Simulation summary

| crystal | space group | system | observed | theory | remark | result |
|---|---|---|---|---|---|---|
| 2H delafossite CuInO2 | - | - | - | r2SCAN+D3(BJ) | - | frequency of the lowest Γ-point optical mode (negative values denote imaginary frequencies) 35.95 1/cm |
| cubic BaZrO3 | - | (001) plane strained biaxially by -0.75% | unstrained BaZrO3 (Pm-3m): static permittivity = 43 (ceramic, at 1 MHz) | LDA | - | total (electronic + ionic) dielectric constant 54.9 |
| GaAl2PAs2 | No. 119 | +3% biaxial strain parallel to (001), zero out-of-plane strain | - | r2SCAN | - | strain energy 21.11 meV per atom; avg. in-plane stress (+ = tension) 4.852 GPa |
| RuRhCo2 | P3m1 | - | - | vdW-DF-cx | - | electronic density of states near the Fermi level (within about 0.2 eV) 1.072 states/eV per atom; mean Fermi velocity ⟨v_F⟩ 3.620 10⁵ m/s; spin polarisation near the Fermi level -4.75 %; maximum local spin moment 1.586 Bohr magnetons |
| Bi2Se3 | No. 62 | - | Bi2Se3 (tetradymite, R-3m): band gap = 0.27 eV (298 K) | HSE06 | - | calculated band gap 1.40 eV |
| GaAlO3 | R3m | -1.6% biaxial strain in the (11-20) plane | GaAlO3 (alloy, R-3c): band gap = 6.45 eV (film, XPS energy-loss onset) | HSE06@PBE | - | calculated band gap 4.78 eV |
| AgBSn | No. 194 | - | - | LDA | - | calculated band gap 0.00 eV |
| MoNbSe2Te2 | No. 156 | - | - | r2SCAN+D3(BJ) | - | cell volume per atom 23.6 Å³/atom |
| Mn3HgSTe3 | No. 156 | - | - | PBEsol | - | magnetization M 1.83 μB/atom |
| Ta2O5 | No. 65 | (001) plane strained biaxially by +0.75% | - | PET-MAD-S 1.6 (machine-learned potential) | - | frequency of the lowest Γ-point optical mode (negative values denote imaginary frequencies) -37.06 1/cm |
| Ag2S | Pn-3m | - | - | PBE+D3 | - | K_0 52 GPa |
| Cd2Sn2SSe3 | No. 160 | (10-10) plane strained biaxially by +2% | - | LDA | - | cell volume per atom 23.5 Å³/atom |
| Ge2Bi3SbTe8 | - | 2D sheet, biaxial strain ε_∥ = +1.5% | - | PBE | - | ionization potential 5.13 eV |
| InY2AlN4 | P3m1 | P3m1 order with 40% unlike pairs | - | MACE-MPA-0 (machine-learned potential) | - | cell volume per atom 16.0 Å³/atom |
| cubic perovskite SrHfO3 | - | - | - | SevenNet-l3i5+D3(BJ) (machine-learned potential) | - | cell volume per atom 14.0 Å³/atom |
| CsTlBr2 | No. 164 | - | - | PBEsol | - | frequency of the lowest Γ-point optical mode (negative values denote imaginary frequencies) 29.06 1/cm |
| Ge3BiGaTe6 | No. 160 | (0001) plane strained biaxially by +2.4% | - | rev-vdW-DF2 | doubtful: the average over energy may be far from the value at the Fermi level itself, and can even change the other way | electronic density of states near the Fermi level (within about 0.4 eV) 0.386 states/eV per atom |
| LaNi12C6 | No. 166 | - | - | PBE | - | maximum local spin moment 0.000 Bohr magnetons |
| Sr2TiTaO6 | P4/mmm | - | - | PBE | - | cell volume per atom 12.9 Å³/atom |
| PdZnAl6 | No. 47 | -2% uniaxial strain parallel to [100] | - | PBE | - | cell volume per atom 15.7 Å³/atom |
| BaCd3Se4 | No. 221 | - | - | PBE | - | cell volume per atom 28.0 Å³/atom |
| trigonal Se | - | under an applied pressure of 1.5 GPa | Se (P3121) at ambient pressure: volume = 26.10 Å³/atom (diffraction) | PBE+D3(BJ) | - | cell volume per atom 23.2 Å³/atom |
| Cd2SSe | P3m1 | at 0.5 GPa | - | PBEsol | - | frequency of the lowest Γ-point optical mode (negative values denote imaginary frequencies) 36.65 1/cm |
| AgAu3O2 | R-3m | - | - | PBE+U+D3(BJ) | - | Debye characteristic temperature from elastic data 111.3 K |